Zr<sub>2</sub>NC [R-3m, no. 166], (11-20)-oriented surface, 9.8 Å thick film by PW91 → density of states within about 0.2 eV of the Fermi level 0.411 states/eV per atom
Ti2NbN3 [I4/mmm], Bi substituting for Nb, 1 in 5 by r2SCAN → substitution energy 7.55 eV
ordered TaGa<sub>0.5</sub>Al<sub>0.5</sub> [Pmmm, no. 47], (1 1 0)-oriented surface, 4.6 Å thick film by PBE → work function 4.69 eV
PbInTa<sub>6</sub> [Pm-3, no. 200] by PBE → lattice constant a 5.348 Å
PdPtGeSi [Pmc2<sub>1</sub>, no. 26] by vdW-DF-cx → density of states within about 0.2 eV of the Fermi level 0.258 states/eV per atom
ordered Hf<sub>0.5</sub>Zr<sub>0.5</sub>N [P4/mmm, no. 123], (1 1 0)-oriented surface, 9.1 Å thick film by PBE → density of states within about 0.2 eV of the Fermi level 0.456 states/eV per atom
corundum-type rhodium(III) oxide by r2SCAN → lattice constant a 5.146 Å, lattice constant c 13.89 Å; vs measured: a = 5.13, c = 13.85 Å (powder)
Sn<sub>2</sub>Hf<sub>2</sub>S<sub>3</sub>Se<sub>5</sub> [Pm, no. 6], neutral vacant Se site (site 4 of 5), 24-site supercell by r²SCAN+D3(BJ) → mean outward shift of the defect site's first shell of neighbours 0.104 Å, largest shift of a host atom 0.407 Å